First-principles data

compound	space group	system	theory	remark	electron work function [eV]	lab value
(001)-oriented tetragonal InBi surface	P4/nmm, No. 129	19.5 Å film	DFT (PBE)	-	4.11	-
(10-10)-oriented trigonal MnFeTe₂ surface	P-3m1, No. 164	3.5 Å film	DFT (PBEsol)	-	4.57	-
MoRu	Pm-3m	(110) surface, 11.0 Å film	DFT (PBE)	-	4.75	-
NiSi	-	(001) film, about 11 Å thick	r2SCAN meta-GGA	-	4.46	-
WS₂	-	substitutional Br on the S site (Br_S) in a sheet, 1 in 24	optB86b-vdW	doubtful	4.17	-
(11-20)-oriented trigonal TaNbC surface	P3m1, No. 156	4.7 Å film	DFT-LDA	-	3.43	-
rhombohedral TaS₂	R-3m, No. 166	2D sheet, 4 layers	DFT-LDA	-	5.38	TaS2 (P63/mmc): work function = 5.6 eV
monoclinic HfZrSe₂Te₂	P2/m, No. 10	2D sheet, 1 layer	optB88-vdW	-	5.12	-
orthorhombic AgF₂	-	2D sheet, 2 layers	rev-vdW-DF2	-	7.13	-
(001)-oriented orthorhombic AuGa surface	Pnma, No. 62	12.9 Å film	DFT (PBE)	-	4.27	-
(100)-oriented monoclinic TiTaGe₂Si₂ surface	C2, No. 5	6.4 Å film	r2SCAN meta-GGA	-	4.27	-
VSn2SSe5	-	sheet	DFT (PBE)	doubtful	5.70	-
BiSb3Se2Te4	-	Ge substituting for Sb (site 2 of 3) in a sheet, 1 in 6	DFT (PBEsol)	-	5.10	-
(111)-oriented cubic NiSi₂ surface	Fm-3m, No. 225	9.4 Å film	DFT (PBE)	-	4.51	NiSi2 (Fm-3m): work function = 5.03 eV
(0001)-oriented hexagonal Fe₃Sn surface	P6₃/mmc, No. 194	4.3 Å film	DFT (PBE)	-	4.47	-
Ca₂N	-	(11-20) thin film, about 9 Å thick, with Sr for the outermost Ca	DFT (PBE)	-	2.27	-
rhombohedral InSbTe₃	R3m, No. 160	2D sheet, 3 layers	PBE+D3(BJ)	doubtful	5.14	-
(110)-oriented CuAu-type NaBi surface	-	9.6 Å film	DFT (PBEsol)	-	3.12	-
(100)-oriented monoclinic Mn₂Fe₂Co surface	C2/m, No. 12	5.7 Å film	r2SCAN meta-GGA	-	4.01	-
(001)-oriented orthorhombic MoGeSi surface	Cmcm, No. 63	9.3 Å film	r2SCAN meta-GGA	-	4.26	-
(010)-oriented monoclinic PtNiGeSi surface	P2₁/m, No. 11	7.2 Å film	DFT (PBE)	-	4.70	-
(100)-oriented orthorhombic ThGe₂ surface	Cmmm, No. 65	6.0 Å film	r2SCAN meta-GGA	-	4.04	-
Pd	Fm-3m	(001) surface, 7.8 Å film	DFT (PBE)	-	5.08	Pd (fcc, Fm-3m): work function = 4.97 eV (photoelectric)
MoCoSi	F-43m	(110) surface, 5.9 Å film	DFT (PBE)	-	4.72	-